| Formula | Space group | Case | Functional | Result | experimental value |
|---|---|---|---|---|---|
| Mn3VO8 | Cmc2_1 | - | HSE06 | computed smallest direct gap 2.29 eV | - |
| UCo6Ge6 | P6/mmm | - | r2SCAN | U-6d N(E_F) per eV per U atom 0.40; U-5f N(E_F) per eV per U atom 0.58; Co-3d N(E_F) per eV per Co atom 0.53; Ge-4s N(E_F) per eV per Ge atom 0.023; Ge-4p N(E_F) per eV per Ge atom 0.15 | - |
| C10H7N3O | P-1 | - | r2SCAN+rVV10 | distance to the convex hull 252 meV per atom; cohesion energy 5.31 eV atom⁻¹; density ρ 1.52 g/cc | - |
| La2NiSnO6 | R-3 | Mössbauer hyperfine parameters of 119Sn | r2SCAN | Sn Mössbauer isomer shift with respect to CaSnO3 or SnO2 0.17 mm/s; ΔE_Q(Sn) -0.17 mm/s; electric field gradient V_zz at Sn 2.05 ×10²¹ V/m²; EFG asymmetry (Sn) 0.01 | - |
| tetraphosphorus hexasulfide | P2_1/c | - | r2SCAN+rVV10 | cell volume per atom 23 Å³/atom | - |
| LaPdAl3 | I-4m2 | - | r2SCAN | number of electrons in occupied 3p states per Al atom 2.2; aluminum 3p band centre (filled states only, Fermi level at zero) -2.74 eV | - |
| Na2Pb2(CO3)3 | Amm2 | - | r2SCAN | computed bandgap 4.1 eV | - |
| HoMoB4 | Pbam | - | r2SCAN | modulus of rigidity 202 GPa; E 467 GPa; ν 0.15; density ρ 8.04 g/cc; bulk modulus B 225 GPa; universal elastic anisotropy index 0.05 | - |
| sulvanite-type copper tantalum sulfide | - | - | HSE06 | computed bandgap 2.9 eV | optical gap 2.7 eV (at an unstated temperature, by optical absorption) |
| InSb3S6 | Cmc21 | - | r2SCAN+rVV10 | m_h* (DOS) 6.6 m₀; effective valence band density of states (300 K) 4.2e+20 cm^-3; energy separation ΔE to the next valence band 0.00 eV | - |
| Zr3ZnN | Cmcm | - | r2SCAN | mean Bader atomic volume of zirconium 16.5 Å3; mean Bader atomic volume of zinc 23.6 Å3; mean Bader atomic volume of nitrogen 12.5 Å3 | - |
| Sr2Au6SiAs | Pmmn | - | r2SCAN | mean Bader atomic volume of strontium 19.5 Å3; mean Bader atomic volume of gold 26.3 Å3; mean Bader atomic volume of silicon 11.6 Å3; mean Bader atomic volume of arsenic 19.8 Å3 | - |